First-principles data

formula  symmetry  case  method  remark  calculated band gap [eV]  measured
Cr2N4NbTi  P2/m, no. 10  spins 120° spiral  HSE06  -  0.0  -
spinel titanium disulfide  -  +3.38% shear strain between [001] and [110]  AM05  -  0.0  unstrained TiS2 (CdI2 type, P-3m1): band gap 0.3 eV (single crystal)
Ga2SeTe  P6_3mc, no. 186  -0.8% biaxial strain in the (0001) plane  HSE06@PBE  -  1.2  GaTe0.5Se0.5 (alloy, monoclinic, C2/m): band gap 1.8 eV (nanostructure, photoluminescence)
Sc2Ni2Zn  Immm  -  EV93  -  0.0  -
In4AlP4As  R3m  -1% biaxial strain in the (11-20) plane  HSE06  -  1.4  -
YSc3In2N6  Amm2  -  rSCAN  -  1.2  -
CoCr  Pnma, no. 62  -  WC  -  0.0  -
orthorhombic tridymite (SiO2)  C2221  +1.6% biaxial strain in the (010) plane  DSH  -  10.6  unstrained SiO2 (amorphous, fused silica): band gap 8.9 eV
MgZn3Po4  P-43m  -  PBEsol  -  0.0  -
Co3NiPt  R3m, no. 160  +1.5% uniaxial strain along [010]  r2SCAN  -  0.0  -
Al5CuPt4  P4/mmm, no. 123  -  HSE06  -  0.0  -
CoGeW  Pnma, no. 62  on the lattice of TiCoGe  AM05  -  0.0  -
Pb2Cd2SnSe5  C2/m  -  HSE06  -  0.7  -
Hf2S5Se3Sn2  Pm, no. 6  on the lattice of Hf2Ti2S5Se3  HSE06+D3  -  0.6  -
Pb2S2Se3Zn3  Imm2, no. 44  on the lattice of Cd2Zn3S2Se3  WC  doubtful: so small a gap may close between the k-points  0.1  -
Ga7AlSe5S3  P3m1  at 2 GPa  PBEsol+D3(BJ)  -  1.0  -
Mn4Pd3Ni  I4/mmm  on the lattice of Mn4Co3Ni  PBEsol+DMFT  -  0.0  -
AsBa2Ge2P3  C2, no. 5  +1.6% uniaxial strain along [001]  HSE06  -  1.0  -
Fe3MnNi3Pt  Cm, no. 8  +3.6% shear strain between [010] and [001]  HSE06  not the ground state  0.0  -
AsPbSc4Te2  P2/m, no. 10  -  r2SCAN  -  0.0  -
HfS2Te2W  P-3m1, no. 164  at 4.5 GPa  HSE06+D3(BJ)  -  0.0  -
SSeSn2Te2  P2, no. 3  -  HSE06  -  1.1  -
Ni5Pt7  Pmm2, no. 25  +1% biaxial strain in the (010) plane  PBEsol  -  0.0  -
L10 AuCu  -  +0.8% uniaxial strain along [110]  vdW-DF3-opt2  -  0.0  -